PET-OMat-S (machine-learned potential) predicts that TaTi5Pt2 intermetallic [P-4m2] (same cell size and shape as TaTi5Fe2) has a modulus of rigidity (Hill average) of 90.72 GPa, a VRH Young's modulus of 239.8 GPa, an elastic constant C11 of 384.8 GPa, an elastic constant C12 of 142.6 GPa, an elastic constant C13 of 145.9 GPa and an elastic constant C33 of 376.2 GPa.
DFT-LDA predicts that indium aluminum phosphide (InAl2P3) [C2/m] (P = 1 GPa) has a calculated smallest direct gap of 0.596 eV.
r2SCAN meta-GGA predicts that RuPd5 intermetallic [C2/m] has a cell parameter a of 4.760 Å, a cell length b of 8.250 Å, a c-axis lattice parameter of 4.753 Å, a ρ of 11.94 g/cm³, a mean nearest-neighbour distance of 2.721 Å and an angle β between the conventional lattice vectors a and c of 109.4 °.
MN15-L predicts that CrAg2 intermetallic [I4/mmm] has a net magnetization of 0.00 Bohr magnetons per atom.
HSE12s gives Ti5Co2 intermetallic [C2/c] (-1% strain applied along the [010] axis) a calculated energy band gap of 0.00 eV.
r2SCAN meta-GGA predicts that lutetium scandium manganese carbide (LuScMn4C4) [F222] ((001) plane strained biaxially by +1.2%) has a cell parameter a of 6.277 Å, a cell length b of 8.189 Å, a c-axis lattice parameter of 8.501 Å, a ρ of 7.414 g/cm³, a mean nearest-neighbour distance of 1.997 Å and a d_min(C–first shell) of 1.877 Å.
r2SCAN+rVV10 predicts that rhenium platinum oxide (RePt3O6) [Cmmm] has a near-Fermi-level density of states (DOS, window half-width ≈ 0.2 eV) of 0.385 states/eV per atom.
rev-vdW-DF2 predicts that Hf4Se8Te2W [P3m1] has an atomic volume of 24.8 Å³ per atom.
rVV10 predicts that H4Si [I-43m] has an elastic constant C11 of 6.59 GPa, an elastic constant C12 of 6.34 GPa, an elastic constant C44 of 7.50 GPa, a modulus of rigidity (Hill average) of 2.20 GPa and a VRH Young's modulus of 5.83 GPa.
HSE06+D3(BJ) gives C6HBr2N3O6 [C2] an atomic volume of 14.3 Å³ per atom. Experimentally, it has a volume of 14.61 Å³/atom (296 K, diffraction).
HSE06 hybrid DFT predicts that BiO2SbSe [Cmmm] (-2.25% biaxial (001) strain at constant perpendicular cell length) has a calculated smallest direct gap of 1.640 eV.
HSE06 hybrid DFT predicts that cadmium zinc bismuth antimonide (CdZn2BiSb) [P-3m1] has a calculated energy band gap of 0.00 eV.